Calculated properties

Calculations on the (11-20) rhombohedral NiCu2Al surface [R3m] (d_slab = 6.5 Å) with HISS (remark: doubtful: it includes the strain energy of another functional's geometry) yield a specific surface energy of 1.6 J m-2. With PBEsol+DMFT, we obtain for a Ti dopant on a Ge site in ilmenite-type MgGeO3 (1 out of 8) a largest local d moment surviving at long times in the paramagnet of 0.000 μB and a largest instantaneous d-shell moment m_inst of 1.150 μB. Calculations on perovskite YGaO3 [Pnma] with PBEsol yield an electron effective mass of 0.46 mₑ. Calculations on a (001) film of CaTiF6 (~8 Å thick) with rev-vdW-DF2 yield an E_vac − E_CBM of 4.9 eV. With PBEsol+SOC, we obtain for cubic BaPbUCoO6 [F-43m] (remark: doubtful) a N(E) within ~0.4 eV of EF of 0.570 states/eV per atom. Calculations on trigonal Hg3S2Se [P3m1] with Stillinger-Weber (force field) (remark: without LO-TO splitting) yield a top zone-centre optical mode of 343 cm-1. With r2SCAN, we obtain for the (100) surface of NiCu5 [C2/m] (11.3 Å film) a N(E) within ~0.2 eV of EF of 0.434 states/eV per atom. With r²SCAN+rVV10, we obtain for the (110) monoclinic MnGa2O4 surface [C2/m] (d_slab = 8.6 Å) (remark: not the ground state) a valence band maximum below the vacuum level of 4.5 eV. With r2SCAN, we obtain for tetragonal Ag2CdSnS4 [I-42m] a unit-cell parameter a of 5.740 Å and a cell parameter along the c axis of 11.94 Å. Calculations on the (100) tetragonal DyCu2Si2 surface [I4/mmm] (d_slab = 3.9 Å) with PBEsol+SOC yield a specific surface energy of 1.7 J m-2. Calculations on KCrS2 [R3m] with B3PW91 yield a calculated largest gap near EF of 2.710 eV, a calculated HOMO-LUMO energy gap ΔEHL of 2.710 eV and a largest on-site spin moment of 3.073 μB. In the lab, KCrS2 (R-3m) shows an ordered moment of 3.04 μB (for Cr, by neutron scattering). Calculations on Cd substituting for Ga (next to 6 Ga and 6 Ti) in Ti3TaGa2N2 [P3m1] (1 in 8) with MACE-MPA-0 (machine-learned potential) yield a substitution energy of 1.2 eV. Calculations on Mg substituting for Mn (next to 6 Al and 6 Mn) in γ2-Mn5Al8 [R3m] (1 in 10) with PBEsol+DMFT yield a largest local d moment surviving at long times in the paramagnet of 2.778 μB and a largest instantaneous d-shell moment m_inst of 3.156 μB. Calculations on the (101) tetragonal GdPdSb2 surface [P4/nmm] (d_slab = 8.0 Å) with HSE06 yield a net magnetic moment μ of 1.8 μ_B/atom. With r²SCAN+D3(BJ), we obtain for Bi3InSb2Te9 [Cm] an electron effective mass of 0.40 mₑ. With HSE06, we obtain for orthorhombic ScAlTa2O8 [Cmmm] a unit-cell parameter a of 6.461 Å, a cell parameter along the b axis of 6.710 Å, a cell parameter along the c axis of 6.116 Å, a volumetric mass density of 7.037 g cm⁻³, a ⟨dNN⟩ of 1.956 Å and a minimum interatomic distance of 1.896 Å.